Computed values

Task: estimate the r²SCAN+U result for rhombohedral NaMnCl3 in R-3, #148.
Answer: formation energy from the elements -1.82 eV per atom
Experimentally, it has a formation enthalpy of -214.5 kcal/mol (298 K, solution calorimetry).

Task: estimate the r²SCAN+rVV10 result for tetragonal CaSnP in P4/nmm, #129.
Answer: formation energy from the elements -0.87 eV per atom

Q: What does r²SCAN+rVV10 give for monoclinic AgCuGa2Te2Se2 in C2, #5?
A: The formation energy from the elements is -0.40 eV per atom.

Task: estimate the r²SCAN+rVV10 result for tetragonal BaRu4Sn6 in I-42m, #121.
Answer: formation energy from the elements -0.27 eV per atom

Q: What does r2SCAN give for delta′-Ti2N in I4_1/amd, #141?
A: The formation energy from the elements is -1.44 eV per atom.
Experimentally, Ti2N (P42/mnm) has a formation enthalpy of -397.4 kJ/mol (handbook value quoted as experimental).

Task: estimate the r²SCANh result for LiCaAlN2 in P21/c.
Answer: formation energy from the elements -1.23 eV per atom

Q: What does r²SCAN+rVV10 give for tetragonal Ga2BiAs in P-4m2, #115?
A: The formation energy from the elements is -0.15 eV per atom.

Q: What does r2SCAN give for orthorhombic MgIr3 in Imm2, #44?
A: The formation energy from the elements is -0.28 eV per atom.